DFT results

Task: estimate the rigid-ion Morse (force field) result for MgZnAl4O8 (space group F-43m).
Answer: bulk modulus 219 GPa

Q: What does PET-OMAD-S (machine-learned potential) give for rhombohedral AlH3 (space group R-3c)?
A: The bulk modulus is 34 GPa.
In the lab, it shows a bulk modulus of 40 GPa.

Q: What does PET-MAD-S 1.6 (machine-learned potential) give for TiAgAl2 (space group P4/mmm)?
A: The bulk modulus is 90 GPa.

Q: What does DFT (PBEsol) give for NaAu2 (space group Fd-3m)?
A: The bulk modulus is 88 GPa.

Task: estimate the r2SCAN meta-GGA result for hexagonal BaAlSi (space group P-6m2) (same cell size and shape as BaAlGe).
Answer: bulk modulus 47 GPa

Task: estimate the r2SCAN meta-GGA result for trigonal IrRhAg2 (space group P3m1).
Answer: bulk modulus 179 GPa

Task: estimate the DFT (PBEsol) result for orthorhombic B3PN2 (space group Imm2).
Answer: bulk modulus 272 GPa

Q: What does PET-OMAD-S (machine-learned potential) give for tetragonal NaFeAs (space group P4/nmm)?
A: The bulk modulus is 48 GPa.
In experiments on it, the bulk modulus is 52.3 GPa (powder, synchrotron X-ray diffraction below 2.1 GPa).

Task: estimate the DFT (PBEsol) result for trigonal ordered In0.5Al0.5P (space group P3m1).
Answer: bulk modulus 76 GPa

Task: estimate the DFT (PBEsol) result for tetragonal TaMo2 (space group I4/mmm).
Answer: bulk modulus 260 GPa

Task: estimate the PBEsol+D3(BJ) result for cubic ordered K2Te0.25Se0.75 (space group Pm-3m).
Answer: bulk modulus 22 GPa

Q: What does PET-OMAD-S (machine-learned potential) give for B2 CaCd (space group Pm-3m)?
A: The bulk modulus is 36 GPa.

Q: What does DFT (PBEsol) give for cubic LaAg (space group Pm-3m)?
A: The bulk modulus is 58 GPa.
Measurements on it find a bulk modulus of 48.9 GPa (270 K, from measured elastic constants).

Q: What does PET-OMAD-S (machine-learned potential) give for AuCu3-type ScIn3 (space group Pm-3m)?
A: The bulk modulus is 63 GPa.

Q: What does DFT (PBEsol) give for PtCuAl2 (space group P4/mmm)?
A: The bulk modulus is 168 GPa.

Q: What does DFT (PBEsol) give for HfWVC3 (space group P3m1)?
A: The bulk modulus is 313 GPa.